Computed values

According to DFT (LDA), AlTi<sub>2</sub>C MAX phase (P6<sub>3</sub>/mmc) (remark: the same as without the splitting, since it is a metal in LDA) has a maximum phonon frequency at Γ with the non-analytical term correction of 677 cm-1. Experiment gives Y2C (R-3m) a volume of 22.71 Å³/atom (diffraction). At the vdW-DF2 level, diyttrium carbide electride (R-3m) shows an atomic volume of 23.9 Å^3/atom. At the r2SCANh level, LaNiO2 (P4/mmm) shows an atomic volume of 13.1 Å^3/atom. According to DFT (r2SCAN), sulvanite copper niobium sulfide (P-43m) has a calculated energy gap of 1.82 eV. Experimentally, Cs4GeP4Se12 (Pca21) has a volume of 32.01 Å³/atom (293 K, diffraction). According to revPBE+D3, Cs<sub>4</sub>GeP<sub>4</sub>Se<sub>12</sub> (Pca2<sub>1</sub>) has an atomic volume of 31.2 Å^3/atom. In the lab, Y2SiO5 (C2/c) shows a refractive index of 1.785 (single crystal, at 633 nm, printed as n_xy). At the r2SCAN with independent particles and r2SCAN's gap, at 589 nm level, X2-yttrium orthosilicate (single point on the r2SCAN geometry) shows an optical refractive index of 1.86 and a refractive index anisotropy (Δn) of 0.0288. At the rev-vdW-DF2 level, iridarsenite (iridium diarsenide) shows an enthalpy of formation of -0.45 eV/atom. Experiment gives RuP4 (P-1) a band gap of 0.64 eV (h, triclinic, powder, 400 to 550 K, thermal gap, twice the resistivity activation energy, resistivity vs temperature). According to B3LYP, beta-ruthenium tetraphosphide (P-1) (single point on the r2SCAN geometry) has a calculated energy gap of 2.35 eV. According to DFT (r2SCAN), orthorhombic samarium aluminate (r2SCAN+rVV10 optimized structure) (remark: of the electrons alone, at long wavelengths) has an optical refractive index of 2.02 and a refractive index anisotropy (Δn) of 0.0414. In the lab, BaS (Fm-3m) shows a bulk modulus of 55.1 GPa (high-pressure X-ray diffraction). According to revTPSS, rock salt barium sulfide has a bulk modulus of 43 GPa. According to r2SCAN+D4, half-Heusler BiPdEr has an atomic volume of 24.1 Å^3/atom. At the rVV10 level, C14 Laves phase Fe<sub>2</sub>Nb shows a magnetic moment per atom of 0.14 μB/atom.